Simulation summary

bcc Au | GGA-PBEsol | volume 17.0 Å³ per atom; vs lab value: Au (Fm-3m): volume = 16.96 Å³/atom (diffraction)